First-principles data

Formula & Case & Theory & Cell volume per atom [Å3/atom] & experiment \\
\hline
ferruccite (NaBF₄) & (100) plane strained biaxially by +1% & PBEsol & 12.2 & unstrained NaBF4 (Cmcm): volume = 12.11 Å³/atom (diffraction) \\